[MACE-MPA-0 (machine-learned potential)] Ru-Co-Ni compound Ru4Co7Ni in P3m1, no. 156: G_Hill = 112.1 GPa, VRH Young's modulus = 286.8 GPa, stiffness matrix element C11 = 390.1 GPa, stiffness matrix element C12 = 154.2 GPa, stiffness matrix element C13 = 113.5 GPa, stiffness matrix element C33 = 408.3 GPa
[SevenNet-0 (machine-learned potential)] CoPS in Pca21, no. 29: G_Hill = 59.15 GPa, VRH Young's modulus = 153.4 GPa, Poisson's ratio ν_H in the Hill approximation = 0.297, longitudinal wave velocity of the polycrystalline aggregate = 6.371 km s⁻¹, transverse sound velocity v_t of the polycrystalline aggregate = 3.425 km s⁻¹, Debye temperature from elastic constants = 479.5 K
[PET-OMat-S (machine-learned potential)] V-Mo-Mn compound V4MoMn5 in P4/mmm, no. 123: G_Hill = 106.7 GPa, VRH Young's modulus = 275.7 GPa, stiffness matrix element C11 = 401.3 GPa, stiffness matrix element C12 = 108.0 GPa, stiffness matrix element C13 = 141.8 GPa, stiffness matrix element C33 = 402.4 GPa
[GGA-PBEsol] Sc-Ir-Ni-Sn compound Sc3Ir2NiSn3 in P-62m, no. 189: G_Hill = 66.69 GPa, VRH Young's modulus = 171.9 GPa, stiffness matrix element C11 = 249.8 GPa, stiffness matrix element C12 = 98.54 GPa, stiffness matrix element C13 = 108.0 GPa, stiffness matrix element C33 = 141.9 GPa
[HSE] Cs2CaZn2S4 (cesium calcium zinc sulfide) in C2/m, no. 12: G_Hill = 18.03 GPa, VRH Young's modulus = 45.03 GPa, Poisson's ratio ν_H in the Hill approximation = 0.249, longitudinal wave velocity of the polycrystalline aggregate = 3.740 km s⁻¹, transverse sound velocity v_t of the polycrystalline aggregate = 2.162 km s⁻¹, Debye temperature from elastic constants = 238.1 K
[PBEsol+D3(BJ)] AsPN2F4 in Cm: G_Hill = 7.37 GPa, VRH Young's modulus = 19.81 GPa, highest Γ-point phonon frequency of the simulation cell = 1118 1/cm, ΔH_mix relative to PNF2 (Cmc21) and AsNF2 (Cmc21) = 11.93 meV atom⁻¹, Poisson's ratio ν_H in the Hill approximation = 0.344
[GGA-PBEsol] In8P5As2Sb in Amm2: G_Hill = 27.94 GPa, VRH Young's modulus = 72.45 GPa, Poisson's ratio ν_H in the Hill approximation = 0.296, Vickers hardness (empirical model) = 4.220 GPa
[rigid-ion Morse (force field)] tausonite (SrTiO3): G_Hill = 96.32 GPa, VRH Young's modulus = 242.8 GPa, stiffness matrix element C11 = 255.1 GPa, stiffness matrix element C12 = 125.9 GPa, stiffness matrix element C44 = 125.9 GPa, Poisson's ratio ν_H in the Hill approximation = 0.261 [experiment: shear modulus = 115 GPa, Young's modulus = 285 GPa, C11 = 318 GPa (single crystal), C12 = 103 GPa (cubic, single crystal, 298 K, adiabatic), C44 = 122 GPa (cubic perovskite), Poisson's ratio = 0.237]